Task: estimate the DFT-PBE result for 24R-carborundum [R3m] (biaxially strained by -2.4% in the (0001) plane).
Answer: unit-cell edge length a 3.021 Å, c-axis lattice parameter 61.02 Å, calculated density 3.313 g/cm^3, average distance from each atom to its closest neighbor 1.861 Å, min. Si–1NN distance 1.861 Å and longest Si bond length in the first coordination shell 1.896 Å
When unstrained SiC (27R, R3m) is measured, a = 3.079, c = 67.996 Å. When unstrained SiC (phase not stated) is measured, the density is 3.2 g/cm³ (fibre).

Task: estimate the PET-MAD-S 1.6 (machine-learned potential) result for TiNb<sub>3</sub>Al<sub>2</sub>C<sub>2</sub> [P3m1] (+2.4% (0001) biaxial strain, out-of-plane dimension fixed).
Answer: ΔE vs. the undeformed cell 18.79 meV/atom and average in-plane stress (tensile positive) 8.268 GPa

Task: estimate the DFT (LDA) result for MgHgZnTe<sub>3</sub> [Imm2] (uniaxial [010] strain of -2%).
Answer: theoretical band gap 0.63 eV

Q: What does DFT-r2SCAN give for PbSn<sub>4</sub>Se<sub>5</sub> [I4/mmm] (+2.4% (001) biaxial strain, out-of-plane dimension fixed)?
A: The average in-plane stress (tensile positive) is 2.936 GPa.

Q: What does PET-OMat-S (machine-learned potential) give for TiOH<sub>2</sub> [P4/mmm]?
A: The mean atomic volume is 12.5 A^3/atom.

Task: estimate the DFT-PBE result for hexagonal Nb1 S4 Se4 Ti1 W2 [P-6m2].
Answer: density of states N(E) averaged over approximately E<sub>F</sub> ± 0.4 eV 0.444 states/eV per atom

Q: What does DFT-r2SCAN give for Fe<sub>2</sub>PbSb<sub>3</sub>O<sub>8</sub> [Ama2]?
A: The maximum spin magnetic moment on a single atom is 4.010 Bohr magnetons.

Task: estimate the DFT-r2SCAN result for rhombohedral BiAlO<sub>3</sub> (biaxially strained by +2% in the (0001) plane).
Answer: mean atomic volume 11.4 A^3/atom

Task: estimate the DFT-HSE06 result for CdSnSTe [Amm2].
Answer: theoretical band gap 0.00 eV

Task: estimate the DFT-PBE result for cubic indium(III) phosphide [F-43m].
Answer: mean atomic volume 26.8 A^3/atom
As measured, it has a volume of 25.41 Å³/atom (diffraction).

Task: estimate the mBJ result for InGaO<sub>3</sub> [C2/m] (at 4 GPa).
Answer: electron effective mass m* 0.31 mₑ

Task: estimate the DFT-PBEsol result for Ga<sub>3</sub>As<sub>2</sub>Sb [Imm2] (biaxially strained by +0.75% in the (001) plane).
Answer: longest Ga bond length in the first coordination shell 2.645 Å and strain perpendicular to the (001) plane -0.680 %

Q: What does DFT-PBEsol give for zinc metasilicate [R32] (uniaxial [11-20] strain of +3%)?
A: The mean atomic volume is 9.0 A^3/atom.
Measurements on unstrained ZnSiO3 (C2/c) find a volume of 11.05 Å³/atom (diffraction).

Task: estimate the PBE+D3 result for CuPS<sub>2</sub> [Amm2].
Answer: mean atomic volume 15.7 A^3/atom

Q: What does WC give for calcium difluoride [Fm-3m] (biaxially strained by -1% in the (001) plane)?
A: The ΔE vs. the undeformed cell is 1.643 meV/atom and the average in-plane stress (tensile positive) is -1.917 GPa.

Q: What does MACE-MPA-0 (machine-learned potential) give for NiCuAl2 [P4/mmm] (-2% biaxial strain in the (001) plane)?
A: The lowest optical-branch frequency at the BZ center (negative for an imaginary mode) is 132.1 cm^-1.

Task: estimate the DFT-PBE result for MgZn<sub>2</sub>O<sub>3</sub> [P6<sub>3</sub>mc].
Answer: mean atomic volume 12.3 A^3/atom

Q: What does PET-MAD-S 1.6 (machine-learned potential) give for NbW<sub>3</sub>Mo<sub>2</sub> [Amm2]?
A: The mean atomic volume is 16.2 A^3/atom.

Task: estimate the PBE+D3(BJ) result for NbMoS<sub>3</sub>Se [P3m1].
Answer: mean atomic volume 18.5 A^3/atom

Q: What does DFT-PBEsol give for a freestanding sheet of ReSSe (remark: without LO-TO splitting)?
A: The highest-frequency Γ mode without LO–TO splitting is 377 cm^-1.

Task: estimate the SevenNet-l3i5 (machine-learned potential) result for ordered InSb<sub>0.5</sub>As<sub>0.5</sub> [P-4m2].
Answer: elastic constant C<sub>44</sub> 18.93 GPa, Poisson's ratio from the Hill-averaged bulk and shear moduli 0.327, theoretical Vickers hardness (H<sub>v</sub>, empirical model) 2.436 GPa, longitudinal sound velocity v<sub>l</sub> (polycrystalline) 3.421 km s⁻¹, v<sub>t</sub> (polycrystal) 1.734 km s⁻¹ and Θ<sub>D</sub> (elastic) 180.4 K

Task: estimate the GFN1-xTB (tight binding) result for GaAl2P3 [C222] (-1% biaxial strain in the (010) plane).
Answer: ΔE vs. the undeformed cell 1.409 meV/atom and average in-plane stress (tensile positive) -1.064 GPa

Q: What does DFT-PBEsol give for FeCoNi [Imm2]?
A: The magnetization M is 1.59 Bohr magnetons per atom.
In experiments on Fe0.3333Co0.3333Ni0.3333 (alloy, Fm-3m), the saturation moment per atom is 1.7 μB (5 K, SQUID magnetometry).

Q: What does SevenNet-l3i5 (machine-learned potential) give for ordered Al<sub>0.5</sub>Ga<sub>1.5</sub>O<sub>3</sub> [R3]?
A: The formation energy from the elements is -2.11 eV atom⁻¹.

Task: estimate the DFT-PBE result for ilmenite LN (+2.4% (0001) biaxial strain, out-of-plane dimension fixed).
Answer: theoretical direct band gap 3.672 eV
Experimentally, unstrained LiNbO3 (R3c) has a smallest direct gap of 4.12 eV (optical absorption).

Task: estimate the DFT-PBEsol result for a freestanding sheet of germanium monotelluride.
Answer: theoretical band gap 0.59 eV

Task: estimate the DFT-PBE result for HfSn3S8 [R-3m] (-1.5% uniaxial strain along [1-100]).
Answer: ⟨ε<sub>⊥</sub>⟩ 0.356 %

Task: estimate the CHGNet 0.3.0 (machine-learned potential) result for C<sub>2</sub>Si [P3m1] (-3.6% (0001) biaxial strain, out-of-plane dimension fixed).
Answer: lowest optical-branch frequency at the BZ center (negative for an imaginary mode) 199.9 cm^-1

Q: What does DFT-r2SCAN give for trigonal Te [P3121] (remark: doubtful: it relaxed to a cell whose proportions differ from the given one's by over 8%)?
A: The mean atomic volume is 36.4 A^3/atom.
Measurements on Te (P3121) find a volume of 34.00 Å³/atom (diffraction).

Q: What does DFT (LDA) give for potassium hydrogen fluoride [I4/mcm] (remark: without LO-TO splitting)?
A: The highest-frequency Γ mode without LO–TO splitting is 1751 cm^-1.
In the lab, KHF2 (I4/mcm) shows a highest zone-centre phonon of 1450 cm⁻¹ (infrared absorption between 90 and 293 K).

Q: What does DFT (LDA) give for Pt3PdSi2 [Amm2] (+2% biaxial strain in the (010) plane)?
A: The density of states N(E) averaged over approximately E<sub>F</sub> ± 0.4 eV is 0.191 states/eV per atom.

Q: What does DFT (LDA) give for 1T-MnO2 [P-3m1]?
A: The magnetization M is 1.00 Bohr magnetons per atom.